{"formula": "YCuAs2", "sg": "P4/nmm", "case": "no spin", "xc": "r²SCAN", "ρ_calc [g/cm3]": 6.70, "cohesive energy per atom [eV/atom]": 4.37, "D(E_F) [per eV per atom]": 0.208}
{"formula": "Pt2Te3", "sg": "#164", "xc": "optB86b-vdW", "cell volume per atom [A^3/atom]": 28.4, "measured": "Pt2Te3 (R-3m): volume 23.54 Å³/atom (diffraction)"}
{"formula": "Tl2MnGeTe4", "sg": "#121", "xc": "r2SCAN+rVV10", "current spin polarization P (maximized over direction) [%]": 0.0, "largest altermagnetic band splitting [eV]": 0.00, "average AM spin splitting [eV]": 0.000}
{"formula": "orthorhombic YbH2", "xc": "GGA-PBE", "ρ_calc [g/cm3]": 8.69, "cohesive energy per atom [eV/atom]": 2.65, "measured": "density 8.09 g/cm³ (orthorhombic)"}
{"formula": "RbAgF3", "sg": "#140", "xc": "r²SCAN", "ρ_calc [g/cm3]": 5.03, "decomposition energy (negative if stable) [meV per atom]": -32, "cohesive energy per atom [eV/atom]": 3.32, "D(E_F) [per eV per atom]": 0.22}
{"formula": "Ni2FeO3(OH)", "sg": "Pm", "xc": "r2SCAN+U", "maximum local magnetic moment [Bohr magnetons]": 3.79, "J_s [T]": 0.16, "ferromagnetic stabilization energy relative to the lowest competing magnetic order [meV per magnetic atom]": -93}
{"formula": "Tl2HfBr6", "sg": "#128", "xc": "r2SCAN+rVV10", "total magnetic moment per atom [μB per atom]": 0.00}
{"formula": "LiTa2O4(AsO4)", "sg": "P1", "xc": "r²SCAN", "cell volume per atom [A^3/atom]": 13.4}
{"formula": "K2LiVSe4", "sg": "#70", "xc": "GGA-PBE", "cell volume per atom [A^3/atom]": 29.9}
{"formula": "TiVB3", "sg": "#63", "xc": "r²SCAN", "ρ_calc [g/cm3]": 5.02, "decomposition energy (negative if stable) [meV per atom]": 21, "cohesive energy per atom [eV/atom]": 6.60, "D(E_F) [per eV per atom]": 0.15}
{"formula": "EuAuGa3", "sg": "I4mm", "xc": "r²SCAN", "E_form [eV/atom]": -0.62}
{"formula": "C3N", "sg": "#12", "xc": "r2SCAN+rVV10", "total magnetic moment per atom [μB per atom]": 0.00}